DFT results

Q: What does r2SCAN+rVV10 give for ScH2Cl (R-3m, rhombohedral)?
A: The energy separation between the two highest valence bands is 2.56 eV.

Task: estimate the r²SCAN result for Sr2MgSn (Fm-3m, cubic).
Answer: mean Bader effective charge QB of Sr 1.24 e, mean Bader effective charge QB of Mg -0.39 e and mean Bader effective charge QB of Sn -2.09 e

Q: What does r²SCAN give for Nb9O21(AsO4) (C2, monoclinic)?
A: The b-axis electron effective mass is 2.4 mₑ and the conduction-band effective mass normal to that direction is 1.1 mₑ.

Q: What does r²SCAN give for BaMgPd (Pnma, orthorhombic)?
A: The D(EF) is 0.42 per eV per atom.

Q: What does r²SCAN give for Sc3NiZn2 (P4/mmm, tetragonal)?
A: The imaginary part of the dielectric constant due to interband transitions at 0.5 eV is 37, the imaginary part of the dielectric constant due to interband transitions at 0.75 eV is 23, the imaginary part of the dielectric constant due to interband transitions at 1 eV is 18, the imaginary part of the dielectric constant due to interband transitions at 1.25 eV is 10, the imaginary part of the dielectric constant due to interband transitions at 1.5 eV is 8.8 and the imaginary part of the dielectric constant due to interband transitions at 2 eV is 11.

Task: estimate the r²SCAN result for La3Co4Sn4 (I-43m).
Answer: unsigned on-site spin magnetic moment (Co, w/ SOC) 1.46 Bohr magnetons

Task: estimate the HSE result for C6H16Cl2GeN8 (C2/c, monoclinic).
Answer: calculated bandgap 4.4 eV

Q: What does r2SCAN+U give for Sr3CaCu2O6 (Cm, monoclinic)?
A: The maximum local spin magnetic moment μ_spin within a sphere is 0.54 Bohr magnetons and the energy by which the best altermagnetic configuration is favored over the best non-altermagnetic one is -94 meV per magnetic atom.

Q: What does r2SCAN+U+rVV10 give for Mg3NiCl8 (R-3m, rhombohedral)?
A: The Weiss constant θ is -15 K.

Task: estimate the r²SCAN result for KLuMo2O8 (P-3m1).
Answer: me* 1.90 mₑ

Experimentally, BiCrO3 (monoclinic distorted perovskite, C2/c) has a band gap of 1.4 eV (powder, soft X-ray emission and absorption).
Q: What does HSE give for BiCrO3 (Pnma)?
A: The calculated bandgap is 3.3 eV.

Q: What does r²SCAN give for Pd3Cu5 (Cmmm, orthorhombic)?
A: The nearest-neighbour bond length d(Pd–Cu) is 2.55 Å and the Cu–Cu nearest-neighbor distance is 2.60 Å.